Calculated properties

HZO (P2<sub>1</sub>2<sub>1</sub>2, #18) by DFT-PBEsol -> total-energy difference E − E_P4/nbm 1.080 meV atom⁻¹
Ga3AlN2P2 (Cm), -2.4% uniaxial strain along [010], other dimensions held by DFT-PBEsol -> density of states within about 0.2 eV of the Fermi energy 0.051 states/eV per atom, E<sub>strained</sub> − E<sub>unstrained</sub> 6.419 meV atom⁻¹, longitudinal stress in uniaxial tension (+) or compression (−) -5.527 GPa
fcc rhodium metal by DFT-PBEsol -> C44 214.7 GPa; vs experiment: C44 = 184.1 GPa (single crystal, 300 K)
hafnia (Pbca, #61) by DFT-PBEsol -> mean atomic volume 13.0 Å³ per atom; vs experiment: volume = 11.04 Å³/atom (diffraction)
O3-type sodium cobalt oxide, +2.4% [1-100] uniaxial strain, lateral dimensions fixed by PET-OMAD-S+D3(BJ) (machine-learned potential) -> E<sub>strained</sub> − E<sub>unstrained</sub> 5.405 meV atom⁻¹, longitudinal stress in uniaxial tension (+) or compression (−) 8.022 GPa
Al<sub>4</sub>P<sub>3</sub>As (P-4m2, #115) by AM05 -> lowest optical phonon frequency at Γ (imaginary shown as negative) 93.75 cm^-1
silver thallium telluride (AgTlTe<sub>2</sub>) (I-4m2, #119) by DFT-r2SCAN -> enthalpy of formation -0.05 eV/atom; vs experiment: formation enthalpy = -62.1 kJ/mol, or -0.1609 eV/atom (298 K, EMF)
PZT 50/50 (Pmm2, #25), +3% biaxial strain parallel to (001) by SevenNet-0 (machine-learned potential) -> mean atomic volume 14.5 Å³ per atom
PtBi2 (P31m), -1.5% biaxial strain in the (0001) plane by DFT-r2SCAN (remark: doubtful) -> E<sub>strained</sub> − E<sub>unstrained</sub> 3.693 meV atom⁻¹
HfZrN2 (P-6m2), P-6m2 order with 17% unlike pairs by MS2 (remark: doubtful: it includes the strain energy of another functional's geometry) -> enthalpy of formation -1.83 eV/atom
CdCl2-type nickel(II) chloride, -3% biaxial strain parallel to (0001) by PBE+D3(BJ) -> highest spin magnetic moment among all atomic sites 1.431 μB, E<sub>strained</sub> − E<sub>unstrained</sub> 14.67 meV atom⁻¹, mean in-plane stress σ<sub>∥</sub> (positive = tensile) -3.952 GPa; vs experiment: unstrained NiCl2 (CdCl2 type, R-3m): ordered moment = 2.11 μB (for Ni)
Ga5AlP5As (Cm), at 1.5 GPa by DFT-PBE -> mean atomic volume 21.4 Å³ per atom
Ruddlesden-Popper Sr<sub>3</sub>Fe<sub>2</sub>O<sub>6</sub>, -1.2% biaxial strain parallel to (110) by DFT-PBE -> out-of-plane strain ε<sub>⊥</sub> for the (110) orientation 0.596 %
zirconium hafnium titanium sulfide (ZrHf<sub>2</sub>TiS<sub>8</sub>) (C222, #21), +1% uniaxial deformation along [001] by DFT-PBE -> E<sub>strained</sub> − E<sub>unstrained</sub> 0.580 meV atom⁻¹, longitudinal stress in uniaxial tension (+) or compression (−) 0.804 GPa
A15 triniobium aluminide by AM05 -> density of states within about 0.2 eV of the Fermi energy 1.526 states/eV per atom
GeSi<sub>7</sub> (P-43m, #215), under biaxial strain of -2.25% in the (001) plane, other dimensions fixed by DFT-PBEsol -> lowest optical phonon frequency at Γ (imaginary shown as negative) 93.40 cm^-1